Computed values

* Ca3Mg6Ge2Si3 (P63/m), (20-23) surface: r²SCAN (remark: perhaps lowered by a distortion) surface energy σ 0.98 J/m^2
* RaCd2Sb2 (Pnma, orthorhombic), temperature: 600, bands: hse06, carriers: electrons, doping: 19: r2SCAN's bands fitted to HSE06's (with spin-orbit coupling) input bandgap (HSE06+SOC) 0.49 eV
* Bi4Ta6Nb12O13 (P4mm, tetragonal): r²SCAN max. atomic moment 0.33 Bohr magnetons, saturation magnetisation μ_0M_s 0.01 T, modulus of the electron spin polarization P(E_F) 0.00 %, energy change from FM to the most stable non-FM ordering -5 meV per magnetic atom
* L10 CuAu (P4/mmm, tetragonal): r2SCAN+rVV10 density 15.12 g/cc, E_hull (compound itself excluded from the hull) -9 meV/atom, cohesive energy per atom 4.03 eV per atom, density of states at the Fermi level 0.28 per eV per atom [measured: CuAu (tetra-auricupride, P4/mmm): density = 15.03 g/cm³]
* ZnBe31O32 (P3m1), temperature: 300: Boltzmann equation in r2SCAN average lattice thermal conductivity at 300 K from the Boltzmann transport equation with r2SCAN 91.42 W m-1 K-1, lattice thermal conductivity along the least conductive direction at 300 K (r2SCAN) 60.4 W m-1 K-1, ratio of maximum to minimum directional lattice thermal conductivity at 300 K from the Boltzmann transport equation with the r2SCAN functional 2.54, mean relative phonon linewidth at 300 K (BTE, r2SCAN) 0.22 %
* MoBeSi (Fdd2), (111) surface: PBEsol surface energy σ 2.25 J/m^2
* K2ReN3 (Cmcm, orthorhombic): r2SCAN+rVV10 theoretical minimum vertical gap between the valence and conduction bands 0.84 eV
* FePtSb6 (Pn-3, cubic): r²SCAN modulus of rigidity (G) 65 GPa, Young's modulus (Y) 158 GPa
* Zr4SiP3 (P-6m2): PBEsol modulus of rigidity (G) 67 GPa, Young's modulus (Y) 174 GPa
* wolframite-type scandium orthoniobate: r²SCAN density 4.80 g/cc, E_hull (compound itself excluded from the hull) -54 meV/atom, cohesive energy per atom 7.00 eV per atom
* Sr3Ge2O7 (I4/mmm, tetragonal), temperature: 300: r²SCAN r2SCAN BTE lattice thermal conductivity along c at 300 K 5.15 W m-1 K-1
* Sr4TaO6 (P4/mmm, tetragonal): r²SCAN net magnetization 0.00 μ_B/atom
* RuBe3 (P2_1/c, monoclinic): r²SCAN density 5.92 g/cc, E_hull (compound itself excluded from the hull) 24 meV/atom, cohesive energy per atom 4.80 eV per atom
* CuNOF4 (C2/m, monoclinic): r2SCAN+rVV10 cell volume per atom 11.7 Å3/atom
* SrGa2Te4 (Fddd, orthorhombic): r2SCANh theoretical band gap 1.69 eV [measured: SrGa2Te4 (I4/mcm): band gap = 0.93 eV (powder, 295 K, diffuse reflectance)]
* Th2Ti2O7 (Fd-3m, cubic): r2SCAN+U cell volume per atom 13.2 Å3/atom
* BaWO4 (barium tungsten oxide) (P2_1/c, monoclinic), temperature: 300: r²SCAN r2SCAN BTE lattice thermal conductivity along c at 300 K 1.21 W m-1 K-1 [measured: BaWO4 (I41/a): thermal conductivity = 2.26 W/(m K) (along c, at 323 K, by the laser flash method, on a single crystal)]
* AlAsO4 (aluminium arsenate) (I-4, tetragonal): DD-r2SCANH with spin-orbit coupling DD-r²SCANH direct–fundamental gap difference E_g,dir − E_g 0.00 eV
* Ge2Te3 (R-3m, rhombohedral): r2SCAN+rVV10 density 6.31 g/cc, E_hull (compound itself excluded from the hull) 47 meV/atom, cohesive energy per atom 3.12 eV per atom, density of states at the Fermi level 0.53 per eV per atom
* Sc5Ta2B12 (Immm, orthorhombic): r²SCAN density 6.12 g/cc, cohesive energy per atom 6.70 eV per atom, density of states at the Fermi level 0.256 per eV per atom
* ScZrN2 (R-3m, rhombohedral), spin-orbit: if heavy: r²SCAN electrical resistivity of a square nanowire 8 nm wide at 300 K (r2SCAN, with any SOC correction) 26.1 μΩ-cm
* Pd2In2Ga (P-3m1, trigonal): r2SCAN, from the optical spectrum plasma frequency ω_p of the free electrons 5.65 eV
* CoNi6Zn (Fm-3m, cubic): r²SCAN cell volume per atom 10.8 Å3/atom
* Ag2ZnSnTe4 (I-4): r²SCAN incompressibility 43 GPa